| compound | space group | case | theory | remark | result | observed |
|---|---|---|---|---|---|---|
| thortveitite-type cobalt(II) pyroarsenate | - | at 5 GPa | HISS | - | calculated band gap 5.2 eV | - |
| ordered Hf0.5Zr1.5ZnIn | I4mm | - | DFT-LDA | doubtful: it includes the strain energy of another functional's geometry | energy of mixing from Zr2ZnIn and Hf2ZnIn in the P4/mmm structure -1.169 meV/atom | - |
| O4PtSn | Cmmm | - | WC | doubtful: it includes the strain energy of another functional's geometry | formation energy -1.1 eV per atom | - |
| ordered In1.5Al1.5NAs2 | P3m1 | - | MACE-MPA-0 (machine-learned potential) | - | lowest optical phonon at the zone centre (negative if imaginary) 30.98 cm⁻¹ | - |
| Hf4Ru | I4/m | - | PET-MAD-S 1.6 (machine-learned potential) | - | volume 20 Å³ per atom | - |
| BCaIr3 | Pm-3m | - | GGA-PBEsol | - | density of states within about 0.2 eV of the Fermi level 0.384 states/eV per atom; shear modulus (Hill average) 124.3 GPa; Young's modulus (Hill average) 313.1 GPa; Poisson's ratio (Hill average) 0.259; longitudinal speed of sound in a polycrystal 5.137 km/s; transverse speed of sound in a polycrystal 2.929 km/s | - |
| SnV2 | I4/mmm | at 9 GPa | GGA-PBEsol | - | lowest optical phonon at the zone centre (negative if imaginary) 199.1 cm⁻¹ | - |
| AlBr6InRa | R3 | - | r2SCAN+D3(BJ)-ATM+SOC | - | electron effective mass 1.10 electron masses | - |
| α-AuF6O2 | - | at 4 GPa | vdW-DF-C09 | - | volume 11 Å³ per atom | AuF6O2 (P-1) at ambient pressure: volume = 13.06 Å³/atom (diffraction) |
| CaLaZn4 | Imm2 | - | HISS | - | volume 22 Å³ per atom | - |
| Cr2MnTa | F-43m | +1.2% biaxial strain in the (111) plane | HSE | - | lowest optical phonon at the zone centre (negative if imaginary) 200.4 cm⁻¹ | - |
| Ag5Cu | P4/mmm | - | TM | - | formation energy 0.0 eV per atom | - |
| ordered ZnS0.2Te0.8 | R3m | - | GGA-PBEsol | - | elastic Debye temperature 237.7 K | - |
| AlNbO4 | Cmmm | - | GGA-PBEsol | - | mean electronic relative permittivity 5.165; long-wavelength refractive index (mean over directions) 2.273 | - |
| 1T-VS2 | P-3m1 | +2.4% uniaxial strain along [11-20], other dimensions held | r2SCAN+D3(BJ) | - | calculated band gap 0.0 eV | - |
| ordered MgCuAs0.75P0.25 | I4mm | - | DFT-LDA | - | calculated band gap 0.0 eV | - |
| Ba2ZrS2Te2 | I4/mmm | - | GGA-PBEsol | - | formation energy -1.8 eV per atom | - |
| ordered Hf0.5Zr0.5SeTe | Pm | - | HSE06+D3(BJ) | - | volume 26 Å³ per atom | - |
| Nb11Ni | Immm | - | WC | - | density of states within about 0.4 eV of the Fermi level 1.106 states/eV per atom | - |
| AgCd2InS4 | I-42m | at 1.5 GPa | r²SCAN | - | volume 24 Å³ per atom | - |
| CdCuSb | F-43m | - | HSE | - | density of states within about 0.2 eV of the Fermi level 0.253 states/eV per atom; mean Fermi velocity 9.142 10⁵ m/s | - |
| AgF6Se | Fm-3m | on the lattice of AgTeF6 | HSE | - | density of states within about 0.2 eV of the Fermi level 0.262 states/eV per atom | - |
| Rh3CuAl2 | P4/mmm | - | MACE-MPA-0 (machine-learned potential) | without LO-TO splitting | highest zone-center phonon 337 cm⁻¹ | - |
| La4Ga2Sn3Ge3 | C2 | - | BEEF-vdW | - | density of states within about 0.4 eV of the Fermi level 0.525 states/eV per atom | - |